Calculations on ordered Na0.5Li0.5NbO3 (R3) with PBE0@PBE yield a calculated minimum direct energy gap of 5.954 eV.
Calculations on Si2CO6 (C222) with PBE0@PBE yield a calculated minimum direct energy gap of 8.807 eV.
Calculations on Sc5InN6 (Cmmm) with HSEsol yield a calculated minimum direct energy gap of 1.497 eV.
Measurements on unstrained CsBr (Pm-3m) find a band gap of 7.5 eV (mean value). Calculations on caesium bromide (Fm-3m) (in the CsCl lattice) with HSE06@PBE yield a calculated minimum direct energy gap of 5.891 eV.
With HSE06@PBE, we obtain for Zr2N2O (C2/m) a calculated minimum direct energy gap of 3.347 eV.
Calculations on HfSnO4 (Cmmm) (-1.2% uniaxial deformation along [001]) with GW (G0W0 from PBE) yield a calculated minimum direct energy gap of 4.070 eV.
When GaSb0.5As0.5 (alloy, F-43m) is measured, the band gap is 0.81 eV. With DFT-HSE06, we obtain for CuAu-ordered GaSb0.5As0.5 a calculated minimum direct energy gap of 0.687 eV.
Calculations on ordered Sn0.5Ge0.5C7 (P-4m2) with PBE0@PBE yield a calculated minimum direct energy gap of 3.561 eV.
With DFT-PBE, we obtain for ordered LiTa0.5Nb0.5O3 (R3) (biaxially strained by +2.4% in the (0001) plane) a calculated minimum direct energy gap of 4.044 eV.
With HSE06@PBE, we obtain for farringtonite Mg3P2O8 (P21/c) (+3% shear strain between [100] and [010]) a calculated minimum direct energy gap of 6.935 eV.
Calculations on GeSi2 (Cm) (-1% uniaxial deformation along [100]) with HSE06@PBE yield a calculated minimum direct energy gap of 0.992 eV.
Experiment gives In0.5Ga0.5P (alloy, F-43m) a band gap of 1.98 eV. Calculations on ordered In0.5Ga0.5P (P3m1) with HSE06@PBE yield a calculated minimum direct energy gap of 1.429 eV.
With DFT-PBEsol, we obtain for Hf2ZrTiO8 (P2) a calculated minimum direct energy gap of 3.021 eV.
With PBE0@PBE, we obtain for Ga4AlBN6 (P3m1) a calculated minimum direct energy gap of 4.503 eV.
Experimentally, In0.5Al0.5N (alloy, wurtzite, P63mc) has an optical gap of 2.56 eV (film, sputtered on sapphire, degenerate n-type 10^20-10^21 cm-3, Burstein-Moss shifted). With GW (G0W0 from PBE), we obtain for ordered In0.5Al0.5N (P3m1) a calculated minimum direct energy gap of 1.787 eV.
In the lab, CdS (F-43m) shows a band gap of 2.42 eV (sphalerite, 298 K). Calculations on cubic cadmium(II) sulfide (F-43m) with GW (G0W0 from LDA) yield a calculated minimum direct energy gap of 1.988 eV.
In the lab, BaTiO3 (Pm-3m) shows a band gap of 3.41 eV (thermal gap from high-temperature equilibrium conductivity (above 600 C), conductivity minimum vs PO2). Calculations on cubic BaTiO3 (Pm-3m) with GW (G0W0 from PBE) (remark: doubtful: the step to a band edge, which was taken from another method's bands, may not hold here) yield a calculated minimum direct energy gap of 3.171 eV.
Calculations on GeSi2N4 (Pm) (+1.5% [100] uniaxial strain, lateral dimensions fixed) with DFT-PBE yield a calculated minimum direct energy gap of 3.382 eV.
Calculations on a two-dimensional (2D) nanosheet of TlGaSSe with DFT-HSE06 yield a calculated minimum direct energy gap of 2.348 eV.
Calculations on Mg5ZnS6 (Cmmm) with r2SCANh yield a calculated minimum direct energy gap of 2.808 eV.
When SrHfO3 (Pnma) is measured, the band gap is 6.1 eV (film, spectroscopic ellipsometry). Calculations on SrHfO3 (Pnma) with HSE06@PBE yield a calculated minimum direct energy gap of 6.071 eV.
With HSE06@PBE, we obtain for layered alpha-lithium metaaluminate (+1% uniaxial deformation along [0001]) a calculated minimum direct energy gap of 8.322 eV.
Calculations on rhombohedral perovskite BiAlO3 (biaxially strained by -3% in the (0001) plane, cell otherwise fixed) with RPBE yield a calculated minimum direct energy gap of 2.975 eV.
Experimentally, unstrained TiO2 (anatase, I41/amd) has a smallest direct gap of 3.5 eV. With GW (G0W0 from PBE), we obtain for titania (P42/nmc) (in the HfO2 lattice) a calculated minimum direct energy gap of 3.209 eV.
Calculations on NaSrIn3P4 (P-43m) (biaxially strained by +3% in the (001) plane) with DFT-r2SCAN yield a calculated minimum direct energy gap of 0.395 eV.
With GW (G0W0 from PBEsol), we obtain for MgY2Te4 (P-6m2) (biaxially strained by +2% in the (0001) plane) a calculated minimum direct energy gap of 2.149 eV.
When GeO2 (rutile, P42/mnm) is measured, the band gap is 4.68 eV. With DFT (LDA), we obtain for beta-quartz GeO2 (P6222) a calculated minimum direct energy gap of 2.746 eV.
When unstrained WO3 (P21/c) is measured, the smallest direct gap is 3.5 eV (direct optical gap, photoelectrochemical). Calculations on gamma-tungstic oxide (-1.6% uniaxial deformation along [001]) with HSE06@PBE (remark: doubtful: the cells may differ in a second way, such as a distortion that only some of them made, so their differences needn't come from the stated change) yield a calculated minimum direct energy gap of 2.990 eV.
With DFT-PBE, we obtain for ordered Sn0.125Si0.875C (R3m) a calculated minimum direct energy gap of 2.048 eV.
Calculations on a two-dimensional (2D) nanosheet of thallium gallium ditelluride with WC yield a calculated minimum direct energy gap of 0.648 eV.
Calculations on CdMg5Te6 (C2) (+2% [010] uniaxial strain, lateral dimensions fixed) with DFT-r2SCAN yield a calculated minimum direct energy gap of 1.631 eV.
With HSE06@PBE, we obtain for Cd2MgS3 (P3m1) (biaxially strained by +3.6% in the (0001) plane) a calculated minimum direct energy gap of 2.330 eV.